DFT results

AuS (C2/m) / rev-vdW-DF2 / bulk modulus B0: 30 GPa
Nb2CaSrO6 (Pmn2_1) / SevenNet-0 (machine-learned potential) / bulk modulus B0: 160 GPa
In4HgAs4Te (R3m) / MACE-MPA-0+D3(BJ) (machine-learned potential) / bulk modulus B0: 54 GPa
GaAlNSb (Pmc21) / DFT-PBEsol / bulk modulus B0: 88 GPa
Pd2CdAuZn (Cmcm) / PET-OMat-S (machine-learned potential) / bulk modulus B0: 115 GPa
BiCsSe2 (R-3m) / DFT-PBEsol / bulk modulus B0: 35 GPa
AlCuPt2 (P2/m) / MACE-MPA-0 (machine-learned potential) / bulk modulus B0: 186 GPa
V2PdCu (P4/mmm) / PET-OMat-S (machine-learned potential) / bulk modulus B0: 179 GPa
Rh5Os4 (I4/mmm) / DFT-r2SCAN / bulk modulus B0: 334 GPa
Ba4SO3 (P-43m) / DFT-PBEsol / bulk modulus B0: 47 GPa
HgCdMg4S6 (P2/m) / DFT-PBEsol / bulk modulus B0: 79 GPa
GaCdAg6 (P4/mmm) / DFT-PBEsol / bulk modulus B0: 110 GPa
Hg2STe (I-42d) / DFT-r2SCAN / bulk modulus B0: 48 GPa
AlGeS3 (P-31m) / r²SCAN+D3(BJ) / bulk modulus B0: 41 GPa
K2RbTlCl4 (P2/m) / PET-MAD-S 1.6 (machine-learned potential) / bulk modulus B0: 19 GPa
SnHf2S5Se (P3m1) / PET-OMat-S+D3(BJ) (machine-learned potential) / bulk modulus B0: 41 GPa
Sc2In3AlN6 (P3m1) / SevenNet-l3i5 (machine-learned potential) / bulk modulus B0: 191 GPa
GaBiO2S (P4mm) / DFT-r2SCAN / bulk modulus B0: 109 GPa
Pd3FePt4 (P4/mmm), on the lattice of Mn3FePt4 / DFT-PBEsol / bulk modulus B0: 265 GPa
ZnGeSe (P3m1) / DFT (LDA) / bulk modulus B0: 69 GPa
CuFe3Ni3 (R3m) / SevenNet-0 (machine-learned potential) / bulk modulus B0: 151 GPa
Cu2MnTeO6 (R3) / MACE-MPA-0 (machine-learned potential) / bulk modulus B0: 147 GPa
ZrTiMo2Si2 (Pmn21) / DFT-r2SCAN / bulk modulus B0: 190 GPa
SnInCu2 (Amm2) / PET-OMat-S (machine-learned potential) / bulk modulus B0: 70 GPa
GaNiV (P6_3/mmc) / DFT-PBEsol / bulk modulus B0: 189 GPa
Hf5CrMn6 (Immm) / MACE-MPA-0 (machine-learned potential) / bulk modulus B0: 126 GPa
hexagonal SnMn3, under 2 GPa pressure / DFT-PBEsol / bulk modulus B0: 181 GPa [observed: SnMn3 (hexagonal kagome, antiferromagnetic, P63/mmc) at ambient pressure: bulk modulus 64.5 GPa (single crystal, 300 K, resonant ultrasound spectroscopy)]
Cu5CoPd3Pt (Pmm2) / EAM (force field) / bulk modulus B0: 143 GPa
simple cubic BiBaO3, under 2 GPa pressure / vdW-DF2 / bulk modulus B0: 105 GPa [observed: BiBaO3 (C2/m): bulk modulus 157 GPa (high-pressure X-ray diffraction)]
ZrBa2O2Se2 (I4/mmm), cell parameters taken from Sr2ZrO2Se2 / DFT-HSE06 / bulk modulus B0: 103 GPa
Ag3Ir2Sc3 (P-62m) / DFT-PBEsol / bulk modulus B0: 120 GPa
MnCs2Br4 (I4/mmm) / DFT-HSE06 (remark: not the ground state) / bulk modulus B0: 15 GPa